Task: estimate the DFT (PBEsol) result for orthorhombic W-Ni compound WNi₄ (Immm, #71).
Answer: V/N 11.4 Å^3/atom
Experiment gives WNi4 (I4/m) a volume of 11.67 Å³/atom (diffraction).